Calculated properties

## L12 GaPt3
PBEsol results
remark: without LO-TO splitting
maximum zone-center phonon frequency (no LO-TO splitting): 198 1/cm

## α-AlAgO2
PBE results
remark: without LO-TO splitting
maximum zone-center phonon frequency (no LO-TO splitting): 587 1/cm
observed: highest zone-centre phonon = 711 cm⁻¹ (3-layer polytype, powder, Raman)

## rhombohedral HgMgSe2 [R3m, #160], lattice fixed to that of MgHgS2
r2SCAN results
remark: without LO-TO splitting
maximum zone-center phonon frequency (no LO-TO splitting): 347 1/cm

## orthorhombic GdBaSi4 [Immm, #71]
SevenNet-0 (machine-learned potential) results
remark: doubtful: it relaxed to a cell whose proportions differ from the given one's by over 8%; without LO-TO splitting
maximum zone-center phonon frequency (no LO-TO splitting): 318 1/cm

## cubic MnZn6O8 [Fm-3m, #225]
r2SCAN results
remark: without LO-TO splitting
maximum zone-center phonon frequency (no LO-TO splitting): 598 1/cm

## SnSi5Ge6 [Cm]
GFN1-xTB (tight binding) results
remark: without LO-TO splitting
maximum zone-center phonon frequency (no LO-TO splitting): 342 1/cm

## CuAu-ordered InCuSe2, -1% (001) biaxial strain
PET-OMat-S (machine-learned potential) results
remark: without LO-TO splitting
maximum zone-center phonon frequency (no LO-TO splitting): 201 1/cm
observed: unstrained InCuSe2 (I-42d): highest zone-centre phonon = 212 cm⁻¹ (unpolarised far-infrared reflectivity)

## hexagonal GaInS2 [P-6m2, #187]
PET-OMAD-S+D3(BJ) (machine-learned potential) results
remark: without LO-TO splitting
maximum zone-center phonon frequency (no LO-TO splitting): 337 1/cm

## orthorhombic SrBaAs [Imm2, #44]
MACE-MPA-0 (machine-learned potential) results
remark: without LO-TO splitting
maximum zone-center phonon frequency (no LO-TO splitting): 128 1/cm

## TaWMo3N5 [P3m1]
PET-OMAD-S (machine-learned potential) results
remark: without LO-TO splitting
maximum zone-center phonon frequency (no LO-TO splitting): 545 1/cm

## Cd3HgZn2Se6 [Cm]
PET-OMAD-S (machine-learned potential) results
remark: without LO-TO splitting
maximum zone-center phonon frequency (no LO-TO splitting): 208 1/cm

## InAlSb2 [P3m1], +1.5% uniaxial strain along [11-20], other dimensions held
r2SCAN results
remark: without LO-TO splitting
maximum zone-center phonon frequency (no LO-TO splitting): 306 1/cm

## trigonal Zn3CdS3Se [P3m1, #156], +3% (0001) biaxial strain
Stillinger-Weber (force field) results
remark: without LO-TO splitting
maximum zone-center phonon frequency (no LO-TO splitting): 443 1/cm

## BaSrZrTiO6 [F-43m]
MACE-MPA-0 (machine-learned potential) results
remark: without LO-TO splitting
maximum zone-center phonon frequency (no LO-TO splitting): 773 1/cm

## orthorhombic WMo3S8 [Imm2, #44]
GFN1-xTB (tight binding) results
remark: doubtful: it relaxed to a cell whose proportions differ from the given one's by over 8%; without LO-TO splitting
maximum zone-center phonon frequency (no LO-TO splitting): 429 1/cm

## trigonal Ge5Si3 [P3m1, #156], -2.4% uniaxial deformation along [11-20], cell otherwise fixed
Tersoff (force field) results
remark: without LO-TO splitting
maximum zone-center phonon frequency (no LO-TO splitting): 520 1/cm

## monoclinic Cu2PtAl [P2/m, #10]
EAM (force field) results
remark: doubtful: it relaxed to a cell whose proportions differ from the given one's by over 8%; without LO-TO splitting
maximum zone-center phonon frequency (no LO-TO splitting): 320 1/cm

## Ga2SbF [R-3m]
PBE results
remark: without LO-TO splitting
maximum zone-center phonon frequency (no LO-TO splitting): 138 1/cm

## rock-salt InN [Fm-3m]
PBE results
remark: without LO-TO splitting
maximum zone-center phonon frequency (no LO-TO splitting): 251 1/cm
observed: InN (F-43m): highest zone-centre phonon = 457 cm⁻¹ (film, Raman scattering)

## rhombohedral PbCdSSe [R3m, #160]
AM05 results
remark: without LO-TO splitting
maximum zone-center phonon frequency (no LO-TO splitting): 204 1/cm

## tetragonal TaYO4 [P-4m2, #115]
PBEsol results
remark: without LO-TO splitting
maximum zone-center phonon frequency (no LO-TO splitting): 664 1/cm
observed: TaYO4 (C2/c): highest zone-centre phonon = 825 cm⁻¹ (powder, Raman at room temperature)

## tetragonal SiO2 [I4_1/amd, #141], -1.6% uniaxial deformation along [100]
SevenNet-0+D3(BJ) (machine-learned potential) results
remark: without LO-TO splitting
maximum zone-center phonon frequency (no LO-TO splitting): 955 1/cm
observed: unstrained SiO2 (rutile (stishovite), P42/mnm): highest zone-centre phonon = 967 cm⁻¹ (Raman scattering)

## alpha-NaS, under an applied pressure of 1 GPa
PET-OMAD-S (machine-learned potential) results
remark: without LO-TO splitting
maximum zone-center phonon frequency (no LO-TO splitting): 468 1/cm
observed: NaS (P63/mmc) at ambient pressure: highest zone-centre phonon = 450 cm⁻¹ (powder, Raman)

## tetragonal LuYMgO4 [I4mm, #107]
PBEsol results
remark: without LO-TO splitting
maximum zone-center phonon frequency (no LO-TO splitting): 888 1/cm